{"compound": "LiBaB9O15", "space_group": "R3c, no. 161", "method": "r2SCAN", "mean atomic volume [Å³ per atom]": 11, "experimental value": "volume = 11.54 Å³/atom (diffraction)"}
{"compound": "CsGaCl4", "space_group": "Pnma", "method": "r²SCAN+rVV10", "mean atomic volume [Å³ per atom]": 31, "experimental value": "volume = 32.73 Å³/atom (diffraction)"}
{"compound": "ScPtSi", "space_group": "Pnma, no. 62", "method": "r2SCAN", "mean atomic volume [Å³ per atom]": 17}
{"compound": "CuNiAsS2", "space_group": "Cmc2_1, no. 36", "method": "r2SCAN", "mean atomic volume [Å³ per atom]": 16}
{"compound": "U2Mo3Ge4", "space_group": "P21/c", "method": "r2SCAN", "mean atomic volume [Å³ per atom]": 18}
{"compound": "BaMgSiS4", "space_group": "P2_1/m, no. 11", "method": "r2SCAN", "mean atomic volume [Å³ per atom]": 24}
{"compound": "Sn(SeO3)2", "space_group": "R3, no. 146", "method": "r²SCAN+rVV10", "mean atomic volume [Å³ per atom]": 14}
{"compound": "trigonal Mn3B7O13F boracite", "method": "r²SCAN+U", "mean atomic volume [Å³ per atom]": 10}
{"compound": "Mn2CoAl3", "space_group": "P4/mmm", "method": "r2SCAN", "mean atomic volume [Å³ per atom]": 13}
{"compound": "TiPd2Pt3", "space_group": "Cmmm, no. 65", "method": "r2SCAN", "mean atomic volume [Å³ per atom]": 15}
{"compound": "Ca3Cu7Ag2", "space_group": "R-3m, no. 166", "method": "r2SCAN", "mean atomic volume [Å³ per atom]": 17}
{"compound": "CsBBr3", "space_group": "Pnnm, no. 58", "method": "r²SCAN+rVV10", "mean atomic volume [Å³ per atom]": 30}